[PET-OMat-S (machine-learned potential)] niobium arsenide (NbAs) in I41md, no. 109, -1% isotropic strain within the (110) plane: total energy per atom referenced to zero strain = 4.356 meV/atom, average in-plane normal stress (+ tensile, − compressive) = -3.911 GPa
[PBE+D3(BJ)] Hf3ZrS7Se in Cm, no. 8, [010] axis strained by +2.4%, remaining dimensions unchanged: calculated band gap = 0.73 eV
[GGA-PBEsol] Pb2SeTe in Pmc21, no. 26, +1.5% isotropic strain within the (100) plane: d_max from Te to its first coordination shell = 3.326 Å, out-of-plane strain normal to (100) = -1.007 %
[GGA-PBE] Ga2Al2P3As in Cm, no. 8, +1% strain applied along the [001] axis: d_max from Ga to its first coordination shell = 2.469 Å, average lateral strain = -0.220 %
[PET-OMat-S (machine-learned potential)] In8SeSTe6 in Cmm2, no. 35: cell volume per atom = 32.5 Å³ per atom
[GGA-PBEsol] MgAg2 in Fd-3m: calculated band gap = 0.00 eV
[PET-OMat-S (machine-learned potential)] GaAlO3 (gallium aluminum oxide) in R3, no. 146, +2% isotropic strain within the (0001) plane: total energy per atom referenced to zero strain = 10.88 meV/atom, average in-plane normal stress (+ tensile, − compressive) = 8.603 GPa
[SevenNet-l3i5 (machine-learned potential)] NaLaTa2O7 (sodium lanthanum tantalum oxide) in P4/mmm, no. 123: formation energy = -2.86 eV/atom
[MACE-MPA-0 (machine-learned potential)] HfTiNi2Si4 (hafnium titanium nickel silicide) in Pm, no. 6, +1% strain applied along the [100] axis: cell volume per atom = 14.3 Å³ per atom
[LDA] Ni3Zn3Ge2 in Pm (remark: doubtful: it includes the strain energy of another functional's geometry): formation energy = -0.12 eV/atom
[GGA-PBEsol] HfZr3Se8 (hafnium zirconium selenide) in Cmmm, no. 65 (remark: doubtful): DOS within ~0.4 eV of EF = 0.431 states/eV per atom
[PET-OMat-S (machine-learned potential)] Co2P in Fm-3m: cell volume per atom = 11.4 Å³ per atom; vs measured: Co2P (Pnma): volume = 10.92 Å³/atom (diffraction)
[RPBE] PbRuO3 (lead ruthenium oxide) in Pm-3m, no. 221, 10 GPa: net spin moment = 0.28 μB per atom
[GGA-PBEsol] palladium monogermanide (PdGe) in Pmma, no. 51 (remark: doubtful): average vF = 6.709 10⁵ m/s
[r²SCAN] HfMoN2 (hafnium molybdenum nitride) in P-6, no. 174: cell length a = 5.233 Å, cell parameter along the c axis = 5.820 Å, density = 10.92 g/cm^3, average nearest-neighbor distance = 2.087 Å
[revPBE] SrCoOS in Pmmm, no. 47: DOS within ~0.2 eV of EF = 0.738 states/eV per atom, average vF = 2.939 10⁵ m/s
[r²SCAN] Rb2As3 (rubidium arsenide) in Fmmm, no. 69: formation energy = -0.56 eV/atom
[GGA-PBEsol] beta-tungsten diphosphide: d_max from W to its first coordination shell = 2.486 Å
[GGA-PBEsol] RuWO5 (ruthenium tungsten oxide) in Amm2, no. 38, shear strain of +2.25% between the [010] and [001] directions: DOS within ~0.2 eV of EF = 0.245 states/eV per atom, total energy per atom referenced to zero strain = 0.620 meV/atom, shear stress component = 0.679 GPa
[SevenNet-0 (machine-learned potential)] VNiSi (vanadium nickel silicide) in F-43m, no. 216: incompressibility = 171 GPa
[rev-vdW-DF2] TiMoTe4 (titanium molybdenum telluride) in P-6m2, no. 187, 6 GPa: cell length a = 3.527 Å, cell parameter along the c axis = 13.10 Å, density = 7.700 g/cm^3, average nearest-neighbor distance = 2.720 Å, mean Te-site bond distance (CN = 3) = 2.720 Å
[PBE+D3(BJ)] CdIn2SnO4 (cadmium indium tin oxide) in P-3m1, no. 164: cell length a = 3.280 Å, cell parameter along the c axis = 14.76 Å, density = 6.334 g/cm^3, average nearest-neighbor distance = 2.104 Å
[HSE03] HfMoS4 (hafnium molybdenum sulfide) in P-6m2, no. 187: calculated band gap = 0.00 eV
[rSCAN] L11 CuPt (remark: doubtful: it includes the strain energy of another functional's geometry): formation energy = -0.17 eV/atom